Simulation summary

Formula, Space group, Case, Method, Remark, Highest optical phonon frequency at Γ [cm-1], experiment
O4 Ti1 W1, Cmmm, -, PET-OMAD-S (machine-learned potential), without LO-TO splitting, 697, -
Ca1 O3 Ta1, Pm-3m, -, PBEsol, without LO-TO splitting, 684, -
lithium metaniobate, P4mm, -, PET-MAD-S 1.6 (machine-learned potential), without LO-TO splitting, 782, "LiNbO3 (R-3): highest zone-centre phonon = 738 cm⁻¹ (powder, Raman scattering)"
cadmium(II) telluride, -, -, CHGNet 0.3.0 (machine-learned potential), without LO-TO splitting, 99, highest zone-centre phonon = 141 cm⁻¹ (Raman scattering)
Ca2ScNbO6, Pmm2, -, PBEsol, without LO-TO splitting, 794, -
Bi2 Cd1 Mg2, P-3m1, -, PBEsol, without LO-TO splitting, 202, -
Mn1 Nb1 V1, Imma, -, MACE-MPA-0 (machine-learned potential), without LO-TO splitting, 274, -
Hf1 O4 Pb2, I4/mmm, at 4 gigapascals, PBE, without LO-TO splitting, 584, -
ordered Cd0.75Hg0.25Se, P-43m, -, LDA, without LO-TO splitting, 192, -
boron nitride, P-6m2, "(0001) in-plane biaxial strain of -2.4%, no out-of-plane cell relaxation", rev-vdW-DF2, without LO-TO splitting, 1481, "unstrained BN (hexagonal, AA' stacking, P63/mmc): highest zone-centre phonon = 1366 cm⁻¹ (Raman spectroscopy)"
ordered Ge0.875Sn0.125, P3m1, under biaxial strain of -3% in the (0001) plane, SevenNet-l3i5 (machine-learned potential), without LO-TO splitting, 233, "Ge0.875Sn0.125 (alloy, diamond cubic, biaxially strained, Fd-3m): highest zone-centre phonon = 291.1 cm⁻¹ (film, 300 K, Raman spectroscopy)"
PbSi4C5, I-4, -, PBEsol, without LO-TO splitting, 808, -